First-principles data

Formula	Symmetry	Case	Functional	Result	observed
PdAuSn₄	P4/mmm	-	r²SCAN	lattice parameter along the a axis 4.652 Å; c-axis lattice parameter 6.646 Å; density 8.983 g/cc; average distance from each atom to its closest neighbor 2.837 Å; average bond length from Pd to its 8 closest atoms 2.827 Å	-
MgCdSnSe₃	Cm	-	HSE06	lattice parameter along the a axis 7.022 Å; b lattice parameter 4.056 Å; c-axis lattice parameter 9.974 Å; density 5.755 g/cc; average distance from each atom to its closest neighbor 2.833 Å; average bond length from Se to its 6 closest atoms 2.874 Å	-
Cs2ZnF5	P4/mmm	-	r²SCAN	lattice parameter along the a axis 6.427 Å; c-axis lattice parameter 4.135 Å; density 4.144 g/cc; average distance from each atom to its closest neighbor 2.216 Å; ⟨dNN⟩ for F 1.929 Å	-
Cd5ZnS4Te2	P3m1	-	r²SCAN	lattice parameter along the a axis 4.256 Å; c-axis lattice parameter 20.99 Å; density 5.099 g/cc; average distance from each atom to its closest neighbor 2.560 Å	-
InAlSb2	P3m1	-	r²SCAN	lattice parameter along the a axis 4.483 Å; c-axis lattice parameter 7.400 Å; density 4.967 g/cc; average distance from each atom to its closest neighbor 2.717 Å; average bond length from Al to its 4 closest atoms 2.709 Å	-
ordered Sc₀.₅Al₀.₅N	R3̄m	(0001)-plane biaxial strain: +1%	r²SCAN	lattice parameter along the a axis 3.063 Å; c-axis lattice parameter 29.60 Å; density 4.143 g/cc; average distance from each atom to its closest neighbor 2.140 Å; minimum first-shell distance around Al 2.093 Å; first-shell Al bond distance (max.) 2.113 Å	-
Sr₂PdCuAs₂	P6̄m2	-	r²SCAN	lattice parameter along the a axis 4.261 Å; c-axis lattice parameter 8.804 Å; density 5.938 g/cc; average distance from each atom to its closest neighbor 2.739 Å	-
CsHg₂GaSe₄	I222	-	r²SCAN	lattice parameter along the a axis 6.698 Å; b lattice parameter 8.482 Å; c-axis lattice parameter 9.308 Å; density 5.776 g/cc; average distance from each atom to its closest neighbor 2.602 Å	-
SrAg2GaGe	I4mm	-	PBEsol	lattice parameter along the a axis 4.478 Å; c-axis lattice parameter 10.44 Å; density 7.067 g/cc; average distance from each atom to its closest neighbor 2.719 Å	-
Cr3Si-type Mo₃Sn	-	-	r²SCAN	lattice parameter along the a axis 5.094 Å; density 10.22 g/cc; average distance from each atom to its closest neighbor 2.622 Å; minimum first-shell distance around Mo 2.547 Å; first-shell Mo bond distance (max.) 3.119 Å	a = 5.094 Å (A15)
α-SnS	Pnma	(010)-plane biaxial strain: -1.2%	r²SCAN	lattice parameter along the a axis 11.21 Å; b lattice parameter 3.981 Å; c-axis lattice parameter 4.500 Å; density 4.986 g/cc; average distance from each atom to its closest neighbor 2.634 Å; minimum first-shell distance around S 2.634 Å	SnS (Pnma): a = 11.2, b = 3.987, c = 4.334 Å (diffraction, on the paper's own axes); unstrained SnS (herzenbergite, Pnma): density 5.2 g/cm³ (from X-ray cell)
V5Ag	P2/m	-	r²SCAN	lattice parameter along the a axis 4.466 Å; b lattice parameter 3.034 Å; c-axis lattice parameter 6.531 Å; density 7.238 g/cc; average distance from each atom to its closest neighbor 2.477 Å; average bond length from Ag to its 14 closest atoms 2.840 Å	-
Cs₃CuF₆	P1̄	at 4 GPa	HSE06	lattice parameter along the a axis 6.336 Å; b lattice parameter 6.359 Å; c-axis lattice parameter 6.459 Å; density 5.050 g/cc; average distance from each atom to its closest neighbor 2.180 Å; minimum first-shell distance around Cs 2.731 Å	-
HfPt2Au	I4/mmm	+0.5% biaxial strain in the (001) plane	r²SCAN	lattice parameter along the a axis 4.087 Å; c-axis lattice parameter 8.014 Å; density 19.00 g/cc; average distance from each atom to its closest neighbor 2.862 Å; minimum first-shell distance around Au 2.862 Å; first-shell Au bond distance (max.) 2.890 Å	-
GaAl₂PAs₂	I4̄m2	under uniaxial strain of -1% in the [001] direction	r²SCAN	lattice parameter along the a axis 3.980 Å; c-axis lattice parameter 16.60 Å; density 3.845 g/cc; average distance from each atom to its closest neighbor 2.415 Å; minimum first-shell distance around P 2.389 Å; first-shell P bond distance (max.) 2.389 Å	-
Sn2Ge3S2Te3	Cm	-1% uniaxial strain along [100]	HSE06	lattice parameter along the a axis 7.629 Å; b lattice parameter 4.150 Å; c-axis lattice parameter 16.98 Å; density 5.607 g/cc; average distance from each atom to its closest neighbor 2.678 Å; minimum first-shell distance around Ge 2.448 Å	-
Ag2ZnSiO4	I-4	-	r²SCAN	lattice parameter along the a axis 4.997 Å; c-axis lattice parameter 8.269 Å; density 6.002 g/cc; average distance from each atom to its closest neighbor 1.862 Å	-
HfZr₂S₄Se₂	P3̄m1	-	r2SCAN+D3(BJ)	lattice parameter along the a axis 3.694 Å; c-axis lattice parameter 17.91 Å; density 5.078 g/cc; average distance from each atom to its closest neighbor 2.583 Å	-
Heusler FeCo2Ge	Fm-3m	-	r²SCAN	lattice parameter along the a axis 5.703 Å; density 8.821 g/cc; average distance from each atom to its closest neighbor 2.470 Å; minimum first-shell distance around Ge 2.470 Å; first-shell Ge bond distance (max.) 2.470 Å	a = 5.738 Å
NbMoVCrC2	P4mm	-	r²SCAN	lattice parameter along the a axis 3.107 Å; c-axis lattice parameter 7.144 Å; density 7.607 g/cc; average distance from each atom to its closest neighbor 2.023 Å; ⟨dNN⟩ for Cr 1.934 Å; ⟨dNN⟩ for V 1.971 Å	-
CrCuTe4	P2/m	-1.5% biaxial strain in the (100) plane	r²SCAN	lattice parameter along the a axis 5.695 Å; b lattice parameter 3.909 Å; c-axis lattice parameter 7.131 Å; density 6.550 g/cc; average distance from each atom to its closest neighbor 2.640 Å; minimum first-shell distance around Cu 2.550 Å	-
Mg₆AuGa	I4/mmm	-	r²SCAN	lattice parameter along the a axis 4.893 Å; c-axis lattice parameter 13.36 Å; density 4.283 g/cc; average distance from each atom to its closest neighbor 2.909 Å	-
LuAl	Pm3̄m	-	r²SCAN	lattice parameter along the a axis 3.493 Å; density 7.872 g/cc; average distance from each atom to its closest neighbor 3.025 Å; minimum first-shell distance around Al 3.025 Å; first-shell Al bond distance (max.) 3.025 Å	-
PbHfO₃	R3m	-	r²SCAN	lattice parameter along the a axis 5.855 Å; c-axis lattice parameter 7.272 Å; density 10.01 g/cc; average distance from each atom to its closest neighbor 2.109 Å	-